[GFN1-xTB (tight binding)] NbWMo₂S₈ [Pmm2], at 3 GPa: volume per atom = 16 Å³/atom
[PBE] C15 LuFe₂, spins ferromagnetic: volume per atom = 15 Å³/atom
[PET-OMat-S (machine-learned potential)] Ag₂NiSn [Pmn2₁], -0.8% biaxial strain in the (010) plane: volume per atom = 17 Å³/atom
[LDA] AgSbF₂Br₂ [P4mm], -1% biaxial strain in the (001) plane (remark: doubtful: it relaxed to a cell whose proportions differ from the given one's by over 8%): volume per atom = 18 Å³/atom
[MACE-MPA-0+D3(BJ) (machine-learned potential)] Ga2TeSe [P-6m2], at 8 GPa: volume per atom = 23 Å³/atom
[PBE+D3(BJ)] NiPS₃ [C2/m], +1% uniaxial strain along [100] (remark: not the ground state): volume per atom = 18 Å³/atom
[PBE] Cr₃RuAs₄ [P2/m]: volume per atom = 17 Å³/atom
[GFN1-xTB (tight binding)] cubic BAs [F-43m], -1.6% biaxial strain in the (001) plane: volume per atom = 13 Å³/atom [measured: unstrained BAs (F-43m): volume = 13.63 Å³/atom (diffraction)]
[PBE] SrPbRu₂O₆ [I4̄2m], +1% biaxial strain in the (001) plane: volume per atom = 13 Å³/atom
[PBE] ordered Al₁.₇₅In₀.₂₅NP [Cm], +3% biaxial strain in the (010) plane: volume per atom = 16 Å³/atom
[LDA] AgIn [P4/mmm], +3% biaxial strain in the (110) plane: volume per atom = 20 Å³/atom
[CHGNet 0.3.0 (machine-learned potential)] ordered GaP₀.₅As₀.₅ [P3m1], at 4.5 GPa: volume per atom = 21 Å³/atom
[PET-MAD-S 1.6 (machine-learned potential)] Sc4InN5 [Immm], +2.4% uniaxial strain along [001]: volume per atom = 12 Å³/atom
[PBE] La₄Ni₃O₈ [I4/mmm], +2% biaxial strain in the (001) plane: volume per atom = 14 Å³/atom [measured: unstrained La4Ni3O8 (I4/mmm): volume = 13.72 Å³/atom (diffraction)]
[GFN1-xTB (tight binding)] Pb3SnTe4 [P4/mmm], +1.2% biaxial strain in the (001) plane: volume per atom = 30 Å³/atom
[EAM (force field)] NiAu [R3̄m], -1% biaxial strain in the (0001) plane: volume per atom = 14 Å³/atom
[SevenNet-0 (machine-learned potential)] TiSiC₂ [P6₃mc]: volume per atom = 12 Å³/atom
[SevenNet-l3i5 (machine-learned potential)] MnFe2Pt3Ni6 [Pmm2]: volume per atom = 12 Å³/atom
[GFN1-xTB (tight binding)] TiS₂ [P6₃/mmc] (remark: doubtful: it relaxed to a cell whose proportions differ from the given one's by over 8%): volume per atom = 17 Å³/atom [measured: TiS2 (C2/m): volume = 39.12 Å³/atom (diffraction)]
[PBEsol] ordered SnS₁.₇₅Se₀.₂₅ [R3m], +2.4% uniaxial strain along [11-20]: volume per atom = 24 Å³/atom
[SevenNet-l3i5 (machine-learned potential)] Ba₂PrSbO₆ [Fm3̄m], +2.4% biaxial strain in the (110) plane: volume per atom = 17 Å³/atom
[PBEsol] NbTiSi₄ [Amm2]: volume per atom = 14 Å³/atom
[PBEsol] MnPdF4 [Cmmm], spins alternating (010) planes: volume per atom = 13 Å³/atom
[PET-OMat-S (machine-learned potential)] Ni₆GaSi₂ [P6̄2m]: volume per atom = 11 Å³/atom